{"compound": "L12 FeNi3", "system": "biaxially strained by +3% in the (111) plane", "method": "EAM (force field)", "volume per atom [Å^3/atom]": 10.8, "experiment": "unstrained FeNi3 (Pm-3m): volume = 11.14 Å³/atom (diffraction)"}
{"compound": "ZnAl4Sb4Te", "space_group": "R3m", "method": "PET-OMAD-S (machine-learned potential)", "lowest optical-branch frequency at the BZ center (negative for an imaginary mode) [1/cm]": 35.11}
{"compound": "Ge2N2O", "space_group": "Imm2", "system": "+2% biaxial strain in the (100) plane", "method": "HSE06@PBE", "calculated smallest direct gap [eV]": 4.150}
{"compound": "GeMg4O5", "space_group": "I4/mmm", "method": "MACE-MPA-0 (machine-learned potential)", "remark": "without LO-TO splitting", "top zone-centre optical mode [1/cm]": 534}